Computed values

At the PBE+D3(BJ) level, ZrPCl in No. 156 (under biaxial strain of -1.6% in the (0001) plane) (remark: without LO-TO splitting) shows a highest-frequency Γ mode without LO–TO splitting of 367 1/cm.

According to PET-OMat-S (machine-learned potential), Ag$_2$CuAl$_9$ in No. 123 (remark: without LO-TO splitting) has a highest-frequency Γ mode without LO–TO splitting of 309 1/cm.

According to PBEsol, ZnPbSSe in No. 160 (remark: without LO-TO splitting) has a highest-frequency Γ mode without LO–TO splitting of 213 1/cm.

At the PBE level, SnS2 in Fd-3m (+1% biaxial strain in the (001) plane, other dimensions held) (remark: without LO-TO splitting) shows a highest-frequency Γ mode without LO–TO splitting of 300 1/cm. When unstrained SnS2 (P-3m1) is measured, the highest zone-centre phonon is 339 cm⁻¹ (single crystal, room-temperature far-infrared reflectivity).

According to PBEsol, Fe$_2$CoPd in No. 123 (constrained to the Fe$_2$CoNi lattice) (remark: without LO-TO splitting) has a highest-frequency Γ mode without LO–TO splitting of 301 1/cm.

At the PBEsol level, GaBN$_2$ in No. 160 (under an applied pressure of 5 GPa) (remark: without LO-TO splitting) shows a highest-frequency Γ mode without LO–TO splitting of 1087 1/cm.

At the GFN1-xTB (tight binding) level, NbSi$_3$C$_2$Ge$_2$ in No. 156 (remark: without LO-TO splitting) shows a highest-frequency Γ mode without LO–TO splitting of 774 1/cm.

At the EAM (force field) level, Fe$_6$PtAg in No. 123 (remark: without LO-TO splitting) shows a highest-frequency Γ mode without LO–TO splitting of 249 1/cm.

At the PBEsol level, coesite (SiO$_2$) (remark: without LO-TO splitting) shows a highest-frequency Γ mode without LO–TO splitting of 1195 1/cm. As measured, SiO2 (rutile (stishovite), P42/mnm) has a highest zone-centre phonon of 967 cm⁻¹ (Raman scattering).

According to MEAM (force field), rock-salt TiC (uniaxial [001] strain of -2%) (remark: without LO-TO splitting) has a highest-frequency Γ mode without LO–TO splitting of 731 1/cm.

At the MACE-MPA-0 (machine-learned potential) level, CuRu2P2I2 in F-43m (remark: without LO-TO splitting) shows a highest-frequency Γ mode without LO–TO splitting of 327 1/cm.

At the PBEsol level, SnSi$_4$C$_5$ in No. 160 (remark: without LO-TO splitting) shows a highest-frequency Γ mode without LO–TO splitting of 920 1/cm.